Formula  Symmetry  Functional  Theoretical E_gap [eV]  expt.
monoclinic Ga₂O₃  -  evGW0  5.20  band gap = 4.8 eV (β, 298 K)
orthorhombic AgTaS₃  Cmcm  HSE06 hybrid DFT  0.45  -
orthorhombic ordered Zr₀.₅Ti₀.₅O₂  Pnc2  HSE06 hybrid DFT  4.81  Zr0.5Ti0.5O2 (alloy, Pbcn): band gap = 3.65 eV (diffuse reflectance at room temperature)
rhombohedral CsPt₃Pb₃  R3̄m  r2SCAN meta-GGA  0.00  -
rhombohedral TlInSe₂  R3̄m  HSE06 hybrid DFT  0.43  TlInSe2 (I4/mcm): band gap = 1.1 eV
Bi4Ti3O12  R3  evGW0  4.44  Bi4Ti3O12 (phase not stated): band gap = 3.1 eV
tetragonal InSnF₅  P4  HSE06 hybrid DFT  4.42  -
orthorhombic AgLuSe₂  P2₁2₁2₁  r2SCAN meta-GGA  1.61  -
rhombohedral Zr₃N₄  R3̄m  HSE06 hybrid DFT  1.90  Zr3N4 (phase not stated): band gap = 2.2 eV (approximate value)
monoclinic Ag₂Cr₂O₇  C2/m  HSE06 hybrid DFT  1.89  -
Ra10V6O25  P-6  HSE06 hybrid DFT  3.26  -
monoclinic TlBi₂F₇  Cm  r2SCAN meta-GGA  4.08  -